r2SCAN gives Ca2CdH6 (space group Fm-3m) a lowest optical phonon at the zone centre (negative if imaginary) of -556.1 cm⁻¹ and a birefringence (extraordinary less ordinary index) of 0.000.
LDA gives Y6C2NO3 (space group C2/m) a density of states within about 0.4 eV of the Fermi level of 0.140 states/eV per atom.
PBEsol predicts that KF3 (space group R-3m) (remark: doubtful) has a hole mass (harmonic mean over directions) of 5.682 m_e.
r2SCAN gives Pb5STe4 (space group R-3m) a lattice constant a of 4.541 Å, a lattice constant c of 55.54 Å, a density of 7.928 g/cm³ and a mean distance to the nearest neighbour of 3.190 Å.
r2SCAN predicts that YCuSn (space group P63mc) has a density of states within about 0.2 eV of the Fermi level of 0.133 states/eV per atom.
PBEsol+D3 predicts that Te (space group P3121) ([0001] axis strained uniaxially by +0.5%) (remark: doubtful: it relaxed to a cell whose proportions differ from the given one's by over 8%) has a volume of 31 Å³ per atom. Experiment gives unstrained Te (P3121) a volume of 33.99 Å³/atom (diffraction).
r2SCAN predicts that Cd2CuPt3 (space group P-3m1) (in the Pt3Ag2Cu lattice) (remark: without LO-TO splitting) has a highest zone-center phonon frequency of 241 cm⁻¹.
PBEsol predicts that AgGeLaMgSi (space group C2221) has a formation energy of -0.5 eV per atom.
PET-OMat-S (machine-learned potential) predicts that Al3RhRu2 (space group P4/mmm) has a lowest optical phonon at the zone centre (negative if imaginary) of 116.4 cm⁻¹.
PBEsol predicts that FrAgF5 (space group C2/m) has a bulk modulus of 21 GPa.
PBEsol predicts that ordered In0.5Al0.5As0.25Sb0.75 (space group R3m) has an elastic constant C44 of 22.46 GPa, a Poisson's ratio (Hill average) of 0.286, a Vickers hardness (empirical estimate) of 3.829 GPa, a longitudinal speed of sound in a polycrystal of 4.120 km/s, a transverse speed of sound in a polycrystal of 2.256 km/s and an elastic Debye temperature of 240.6 K.
PET-OMAD-S (machine-learned potential) predicts that Sr2La2Ag2SeS5 (space group Cm) has a bulk modulus of 39 GPa.